Computed values

Q: What does GGA-PBEsol give for InNaSe$_2$ [R-3m] (biaxially strained by -3.6% in the (0001) plane)?
A: The strain normal to the (0001) plane is 2.600 %.

As measured, W (Im-3m) has a volume of 15.85 Å³/atom (diffraction).
Q: What does DFT-LDA give for W [Im-3m]?
A: The volume is 15 Å³/atom.

Task: estimate the PET-MAD-S 1.6 (machine-learned potential) result for ScYGaN3 [P3m1].
Answer: elastic constant C44 85.52 GPa, Poisson's ratio (Hill average) 0.305, longitudinal speed of sound in a polycrystal 7.178 km/s, transverse speed of sound in a polycrystal 3.801 km/s and elastic Debye temperature 556.9 K

Task: estimate the PET-OMat-S (machine-learned potential) result for TiSiC2 [R3m].
Answer: volume 12 Å³/atom

Q: What does PET-OMAD-S (machine-learned potential) give for Nb$_3$TiH$_8$ [Pm-3m]?
A: The volume is 8 Å³/atom.

Task: estimate the r²SCAN result for Li$_3$As [P6$_3$/mmc] (using the Li$_3$P cell parameters).
Answer: hole mass (harmonic mean over directions) 0.579 m_e

Q: What does HSE06@PBE give for PbSr$_3$F$_8$ [Pm-3m]?
A: The calculated band gap is 6.6 eV.

Q: What does r²SCAN give for AlB2-type HfB$_2$ ([1-100]–[11-20] shear strain: +3%)?
A: The density of states within about 0.2 eV of the Fermi level is 0.095 states/eV per atom, the Drude plasma energy (mean over directions) is 4.735 eV, the resistivity times mean free path, ρλ (mean over directions) is 22.41 10⁻¹⁶ Ω m², the energy relative to the unstrained cell is 7.664 meV/atom and the shear stress is 8.326 GPa.

Task: estimate the r²SCAN result for cubic SnNb$_3$ (remark: doubtful).
Answer: density of states within about 0.4 eV of the Fermi level 1.018 states/eV per atom

Task: estimate the GGA-PBE result for CuAu-ordered Al$_{0.5}$Ga$_{0.5}$As.
Answer: energy of mixing from GaAs and AlAs in the F-43m structure 2.974 meV/atom

Task: estimate the GGA-PBEsol result for CuAuInSb [P3m1].
Answer: bulk modulus 95 GPa

Measurements on Rh2La (Fd-3m) find a volume of 18.49 Å³/atom (diffraction).
Q: What does PET-OMat-S (machine-learned potential) give for cubic Laves phase Rh$_2$La?
A: The volume is 19 Å³/atom.